Simulation summary

Within GW (G₀W₀@HSE06), ordered Ga0.6Al0.4As0.2Sb0.8 in No. 44 is found to have a calculated electronic band gap of 1.2 eV.
Within HSEsol, Cu2VTe4 in No. 111 is found to have a calculated electronic band gap of 0.0 eV.
Within HSE03+SOC, CaTaIr in P4/nmm (on the lattice of CaHfIr) is found to have a calculated electronic band gap of 0.0 eV.
Within r2SCAN meta-GGA, CaZn3Ge in No. 107 (remark: doubtful: it relaxed to a cell whose proportions differ from the given one's by over 8%) is found to have a calculated electronic band gap of 0.0 eV.
K4SnGeSe2Te2 in Pm was studied in revM06, where its calculated electronic band gap equals 2.7 eV.
NiSi2 in No. 225 (+3% axial strain in the [110] direction) was studied in DFT-LDA, where its calculated electronic band gap equals 0.0 eV.
CdIn2GeO6 in R-3 was studied in M06, where its calculated electronic band gap equals 3.0 eV.
Within HISS, Si5Se7 in No. 12 (remark: doubtful: it relaxed to a cell whose proportions differ from the given one's by over 8%) is found to have a calculated electronic band gap of 0.0 eV.
Within DFT-LDA, AuGeAs2 in C2/m is found to have a calculated electronic band gap of 0.0 eV.
Cs3Bi2Br9 perovskite was studied in GLLB-SC, where its calculated electronic band gap equals 4.3 eV. As measured, Cs3Bi2Br9 (P-3m1) has an optical gap of 2.46 eV (layered vacancy-ordered perovskite, powder, UV-vis reflectance).
Within HSE06 hybrid DFT, BaEu3Zn2 in P4mm is found to have a calculated electronic band gap of 0.0 eV.
Within HSE06 hybrid DFT, NaYSSe in No. 160 is found to have a calculated electronic band gap of 2.8 eV.
Within TPSSh, ordered La2Se2.5S0.5 in No. 2 is found to have a calculated electronic band gap of 2.2 eV.
Within HSE06 hybrid DFT, Ba4Hf3O10 in No. 139 is found to have a calculated electronic band gap of 5.2 eV.
Ba2CdTeO6 in R-3 (+2.4% biaxial strain in the (0001) plane) was studied in HSE06 hybrid DFT, where its calculated electronic band gap equals 2.7 eV. In experiments on unstrained Ba2CdTeO6 (I4/m), the band gap is 3.3 eV (powder, diffuse reflectance).
GeTe2 in No. 136 was studied in HSE06 hybrid DFT, where its calculated electronic band gap equals 0.0 eV. Experiment gives GeTe2 (phase not stated) an optical gap of 0.81 eV (film, annealed at 160 °C, partly crystallised, Tauc plot).